DFT results

We ran r2SCAN on cubic perovskite RbPaO₃ and found that its B0 is 143 GPa.
When ordered Ga₀.₅Al₁.₅O₃ [Cm, #8] is calculated with r2SCAN, the magnetic moment per atom is 0.00 μB per atom.
When the (103) facet of LaNi₂Si₂ [I4/mmm, #139] (ISPIN = 1) is calculated with r2SCAN, the surface energy σ is 1.44 J m⁻².
When RhGa (B₂) at gallium richness 0.6 is calculated with VASP (PBEsol), the dominant facet fraction is 88.7 %, the avg. workfunction is 4.94 eV and the averaged surface stress is 4.36 N/m.
When inverse spinel magnesium orthostannate [Imma, #74] (ion: Mg, by: vacancy, directions: 1) is calculated with r2SCAN (on a learned potential's structures, which DFT didn't relax again where its forces were small, with any size correction from that potential's own relaxations), the Em(V_Mg) is 0.56 eV.
When the (001) surface of Ni2TlP2 [I4/mmm] is calculated with learned potential, on a structure that it relaxed and DFT didn't, the ΔE_C* (MLFF energy and relaxation, not DFT-relaxed) is 3.32 eV, the E_ads of CH₃ (MLIP energy and geometry, no DFT relaxation) is 1.09 eV and the MLIP-predicted ΔE_C* − ΔE_CH₃* on a structure relaxed with the MLIP only is 2.23 eV.
When BaPaRhIr [Pmmn, #59] (compare: elements) is calculated with LDA, the V_LDA is 23.76 Å³ per atom and the energy of formation ΔEf (DFT-LDA) is -0.572 eV/atom.
We ran HSE06 on sodium hexachlorohafnate [C2/m, #12] and found that its calculated energy band gap is 1.55 eV.
When CsAgCrO5 [P21/m] is calculated with r2SCAN+U, the mass per unit volume is 4.19 g cm⁻³.
We ran VASP (PBE) on 1.1 µm of Al3InP4, doped to 1e15 cm⁻³ and found that its VBR is 66.7 V, its electron ionisation threshold energy is 2.89 eV and its electron drift velocity at the onset of breakdown is 0.686 10⁷ cm/s.
When ordered Y₂Ge₁.₅Si₀.₅O₇ [R3̄m, #166] is calculated with r2SCAN, the formation energy from the elements is -2.98 eV/atom.
We ran r2SCAN+rVV10 on BaSrP₂O₇ [Cmc2₁, #36] and found that its formation energy from the elements is -3.04 eV/atom.
We ran VASP (PBEsol) on a 4H-SiC crystal grown in hydrogen (10^−4 bar, 1400 °C, anion share 0.9) with Al incorporated at 10^16.2 cm⁻³ and then heat-treated at 1250 °C (remark: hydrogen from H2 or its compound with the anion, whichever gives it the lower chemical potential) and found that its base-10 logarithm of the hole concentration per cm³ is 16.10, its log10 dopant solubility [cm^-3] is 19.83 and its chemical-potential supersaturation is -1.63 eV.
We ran PBE on Zr₂Mo₃Re [R3̄m, #166] and found that its formation energy from the elements is -0.21 eV/atom.
When the (101̄0) facet of WC-type zirconium monotelluride is calculated with r2SCAN+rVV10, the surface energy σ is 1.50 J m⁻².
We ran r2SCAN+rVV10 on Ga₂PTe [R3m, #160] and found that its atomic volume is 25.2 Å³ per atom.
When GeHMe2(NMe2), 200 °C is calculated with B3LYP-D3(BJ), the reaction energy E_rxn on the oxide substrate is -0.58 eV.
We ran r2SCAN on ErVO4 [I41/a] (remark: 4f levels left out) and found that its calculated energy band gap is 3.04 eV.
When SiGeO₄-STF at T = 375 K and P = 6 bar (adsorptive: pure SF₆) is calculated with VASP (PBE-D3), the activation barrier for intracrystalline diffusion is 6.65 RT.
We ran r2SCAN ΔSCF with a full core hole on the HO–Si–O–Si(O)–OH surface dimer under −1% strain and found that its left-atom Si 2p BE shift is 1.66 eV and its Si 2p core-level shift of the right atom is 2.17 eV.
In experiments on Ag3PS4 (Pmn21), the band gap is 2.43 eV (powder, diffuse reflectance). When silver thiophosphate [Pmn2₁, #31] is calculated with HSE06, the calculated energy band gap is 2.33 eV.
We ran r2SCAN on V3Zn2Ga2Al5 [P4mm] and found that its mass per unit volume is 5.45 g cm⁻³, its E_hull (compound itself excluded from the hull) is 4 meV per atom, its crystal binding energy relative to isolated atoms is 3.65 eV/atom and its N(EF) is 0.29 per eV per atom.
We ran PBE surface energies in the Wulff construction on L1_2-Al₃Ti (Ti richness = 1) and found that its fractional area of exposed {100} planes is 5.13 %.
When K₃ZnAlO₄ [I222, #23] is calculated with r2SCAN, the atomic volume is 18.5 Å³ per atom.
We ran r2SCAN on the (100) facet of YAuTl [F4̄3m, #216] and found that its surface energy σ is 0.98 J m⁻².
When interstitial H in ScMg2Al20 [Cmmm] is calculated with r2SCAN, the H binding energy (one added atom) is 0.06 eV, the partial atomic volume of a single added H atom is -0.8 Å^3 and the change in the cell's net magnetic moment due to a single hydrogen interstitial is 0.00 μ_B.
When C in 10 nm of Ga17In19N36 is calculated with VASP (HSE06 on PBE+U geometries), the defect level (VBM = 0) is 0.9073 eV, the decimal logarithm of the non-radiative Shockley–Read–Hall lifetime is -8.97 s and the log₁₀ of the internal quantum efficiency ηi at J = 10 A/cm² is -0.974 %.
When AsTe₃ [C2, #5] is calculated with r2SCAN+rVV10, the energy of exfoliation is 26.2 meV/Å^2 and the exfoliation energy without dispersion correction is 11.0 meV/Å^2.
We ran PBEsol on NdThP₃Se [P2₁/m, #11] and found that its area-weighted mean surface energy from the Wulff construction is 0.64 J m⁻², its dominant facet family's share of the equilibrium crystal shape (ECS) area is 47 %, its ECS flatness is 1.95, its elongation ratio of the Wulff shape is 1.09, its ECS sphericity is 0.81 and its E_f of a 5 nm nanoparticle is -1.169 eV/atom.
When Tl on Pb's site in Pb3Ta4O13 [R3m] is calculated with r2SCAN, the full width at half-maximum (FWHM) of the defect-related PL band at 300 K is 0.55 eV and the HR factor of the defect is 15.1.
When nickel germanide [P6/mmm, #191] (ISPIN = 1) is calculated with r2SCAN, the formation energy from the elements is -0.21 eV/atom.
We ran r2SCAN on Ir₂In₂B [Immm, #71] and found that its calculated energy band gap is 0.00 eV.